PW91 predicts that S3 Se1 Sn1 V1 (No. 156) has a N(E) within ~0.2 eV of EF of 0.444 states/eV per atom, an electron spin polarization in an energy window around EF of 71.29 % and a highest spin magnetic moment among all atomic sites of 1.154 Bohr magnetons. PBE gives ordered In0.5Al0.5AsN2 (No. 115) a N(E) within ~0.2 eV of EF of 0.291 states/eV per atom. optB86b-vdW predicts that CoNiAl2 (P4/mmm) (on the lattice of CoPtAl2) has a N(E) within ~0.2 eV of EF of 0.479 states/eV per atom, an average vF of 4.708 10⁵ m/s, an electron spin polarization in an energy window around EF of 14.32 % and a highest spin magnetic moment among all atomic sites of 0.609 Bohr magnetons. PBE predicts that Al1 As1 Nb2 S4 (No. 164) has a formation energy of -0.78 eV atom⁻¹. HSE03 predicts that a two-dimensional (2D) nanosheet of Mo1 S2 (with the lattice vectors of MoSe2) has a calculated minimum vertical band gap of 1.639 eV. PBE+U gives F18 Na6 Pt1 V2 (No. 1) a magnetic moment per atom of 0.07 μB/atom. PBE predicts that Ga1 In2 N4 Y1 (No. 8) has an orientationally averaged effective hole mass (harmonic average) of 1.212 m_e, a G_VRH of 45.02 GPa, a Young's modulus (Voigt–Reuss–Hill average) of 120.3 GPa, a Poisson's ratio νH in the Hill approximation of 0.336 and a polycrystalline longitudinal sound velocity of 5.535 km/s. revPBE gives Cu3Au-type ScIr3 a mean atomic volume of 15.5 Å³/atom. r2SCAN+rVV10 predicts that C1 Ge1 Si1 Sn1 (No. 156) (remark: doubtful: it includes the strain energy of another functional's geometry) has a formation energy of 0.35 eV atom⁻¹. PBEsol gives Au1 Bi1 Cu1 Sn1 (No. 156) (remark: without LO-TO splitting) a highest Γ-point phonon frequency of 196 1/cm. PET-OMat-S (machine-learned potential) gives Au5 Ni3 (No. 99) a G_VRH of 26.36 GPa, a Young's modulus (Voigt–Reuss–Hill average) of 74.74 GPa, an elastic modulus C11 of 166.3 GPa, an elastic modulus C12 of 140.7 GPa, an elastic modulus C13 of 147.0 GPa and an elastic modulus C33 of 162.7 GPa. PW91 predicts that a two-dimensional (2D) nanosheet of Nb1 S2 Se2 W1 has a N(E) within ~0.2 eV of EF of 0.590 states/eV per atom. PBE predicts that cubic CsHgCl3 (-1.5% [110] uniaxial strain) has a mean atomic volume of 31.4 Å³/atom. Experimentally, unstrained CsHgCl3 (Pm-3m) has a volume of 32.20 Å³/atom (diffraction). PBE predicts that Co1 Si1 (No. 62) has a N(E) within ~0.4 eV of EF of 0.501 states/eV per atom, an electron spin polarization in an energy window around EF of -12.78 % and a highest spin magnetic moment among all atomic sites of 0.292 Bohr magnetons. PBE gives Cd1 Sb1 (No. 61) (-2% (010) biaxial strain) a distance from antimony to the furthest atom in its first coordination sphere of 3.132 Å and a strain component in the direction normal to (010) of 1.943 %. PBEsol predicts that α-Li3Sb has a mean atomic volume of 19.5 Å³/atom. Experimentally, it has a volume of 19.88 Å³/atom (diffraction).